Simulation summary

wurtzite AlAs (P63mc), (11-20) surface, 16.0 Å film; PBE0@PBE; electron affinity 3.3 eV [experiment: AlAs (zincblende, F-43m): electron affinity = 3.5 eV (298 K)]
wurtzite GaAs (P6<sub>3</sub>mc, no. 186), (10-10) slab, 13.9 Å film; LDA; electron affinity 4.2 eV [experiment: GaAs (F-43m): electron affinity = 4.07 eV (300 K)]
In2SeS (P63mc), sheet, 1 layer; HSE06@PBE (remark: doubtful); electron affinity 4.3 eV
WMo<sub>2</sub>S<sub>6</sub> (Cm, no. 8), isolated sheet, 2 layers; optB88-vdW (remark: doubtful); electron affinity 4.4 eV
Sn<sub>3</sub>S<sub>2</sub>Se<sub>4</sub>, gallium-for-tin substitution (next to 3 S and 3 Se) in a sheet, 1 in 9; HSE06 (remark: doubtful); electron affinity 6.3 eV
Janus SnSSe, isolated sheet, 3 layers; r²SCAN+D3(BJ) (remark: doubtful); electron affinity 5.1 eV
cubic SnO<sub>2</sub> (Pa-3, no. 205), (001) slab, 5.1 Å film; PBE; electron affinity 6.4 eV [experiment: SnO2 (P42/mnm): electron affinity = 4.8 eV]
alpha-GeSe (Pnma), sheet, 2 layers; PW91; electron affinity 3.6 eV [experiment: GeSe (Pnma): electron affinity = 4.27 eV (ionisation energy less the band gap)]